Within DFT (HSE06), orthorhombic Cr1 Mg1 O4 V1 (#74) is found to have a bandgap of the HSE06 calculation used as input to G0W0 of 2.66 eV.
Within diffusion Monte Carlo on cohesion (with LDA's fixed nodes, against r²SCAN), As2Te2Se (P21/c) is found to have a DMC correction to E_coh of 0.03 eV atom⁻¹.
Within r²SCAN, Ba2TeCl2 (Pnma) is found to have a calculated bandgap energy of 1.96 eV.
monoclinic Al3 In1 N4 (#8) was studied in AFQMC on cohesion (against r²SCAN), where its auxiliary-field quantum Monte Carlo correction to the cohesive energy equals 0.07 eV atom⁻¹.
fresnoite-type K2V3O8 was studied in r²SCAN (remark: the magnetic order is undecided), where its maximum atomic magnetic moment μ_max equals 0.61 μB, its magnetisation μ0M equals 0.06 T and its energetic preference for ferromagnetism over the lowest-lying alternative ordering equals 0.0 meV per magnetic atom. Experiment gives it an ordered moment of 0.72 μB (single crystal, for V, 1.6 K, single-crystal neutron diffraction).
Within r²SCAN, orthorhombic Cu2 S1 Se2 Zn1 (#36) is found to have a density ρ of 5.29 g cm⁻³, a decomposition energy (negative if stable) of 69 meV atom⁻¹, a cohesion energy of 3.27 eV atom⁻¹ and a N(EF) of 0.66 per eV per atom.
Within r²SCAN+rVV10, triclinic Ag2 B1 Ga1 Se4 (#1) is found to have a net spin moment of 0.00 μB per atom.
tetragonal Mo1 N1 Zr1 (#129) was studied in r²SCAN+DMFT at 600 K, paramagnetic, where its effective mass enhancement from dynamical mean-field theory equals 1.06, its DMFT electronic specific heat coefficient per formula unit equals 2.6 mJ/(mol K²), its equal-time local moment from DMFT equals 1.717 μB and its DMFT bandgap Eg in the PM phase equals 0.0 eV.
A (103)-oriented surface of tetragonal Si1 Zr2 (#140) was studied in r²SCAN, where its surface energy per unit area equals 2.25 J/m².
Within r²SCAN+U, YMn7O12 (Im-3) is found to have a maximum atomic magnetic moment μ_max of 3.51 μB, a magnetisation μ0M of 1.59 T, an abs(P(EF)) of 100 % and an energetic preference for ferromagnetism over the lowest-lying alternative ordering of 22 meV per magnetic atom.
The (110) surface of ScV2O4 (I41/amd) was studied in r²SCAN, where its surface energy per unit area equals 1.29 J/m².
Within r²SCAN+U, orthorhombic Cs2 F5 V1 (#62) is found to have a maximum atomic magnetic moment μ_max of 1.51 μB, a magnetisation μ0M of 0.00 T and an energetic preference for ferromagnetism over the lowest-lying alternative ordering of -6 meV per magnetic atom.
The (30-31) surface of kagome FeSn (P6/mmm) was studied in r²SCAN, where its surface energy per unit area equals 1.11 J/m².
trigonal Ba1 Br6 Sn2 (#162) was studied in r²SCAN, where its heat of formation equals -1.35 eV atom⁻¹.
tetragonal Fe3 Zn4 (#139) was studied in r²SCAN, where its average volume per atom equals 13.0 Å³/atom.
rhombohedral Mg1 O3 Zr1 (#161) was studied in HSE, where its net spin moment equals 0.00 μB per atom.
Within r²SCAN, a (211)-oriented surface of cubic Co2 Ga1 Ta1 (#225) is found to have a work function of 4.02 eV.
Within r²SCAN+DMFT at 600 K, paramagnetic, monoclinic Cs2 F8 Ni3 (#12) is found to have a max. local √⟨m_z²⟩ (DMFT) of 1.95 μB, a maximum persistent local magnetic moment along one axis in the paramagnetic state (DMFT) of 1.94 μB and a paramagnetic bandgap Eg calculated with DMFT of 7.75 eV.
Within r²SCAN+rVV10, tetragonal As2 Hf1 Pd7 (#139) is found to have a bulk modulus B of 170 GPa.
Within r²SCAN, orthorhombic Ir1 Mn2 (#63) is found to have a G-modulus of 102 GPa and a modulus of elasticity of 251 GPa.
Within r²SCAN, monoclinic Fe1 Na3 O3 (#14) is found to have a density ρ of 3.06 g cm⁻³, a decomposition energy (negative if stable) of -10 meV atom⁻¹ and a cohesion energy of 4.02 eV atom⁻¹.
Within HSE, Ba2NF (R-3m) is found to have a calculated bandgap energy of 1.85 eV.
A (112)-oriented surface of monoclinic Co5 Fe2 (#12) was studied in r²SCAN, where its surface energy per unit area equals 2.56 J/m².
orthorhombic Ba5 P4 (#64) was studied in HSE, where its calculated minimum direct band gap equals 1.79 eV.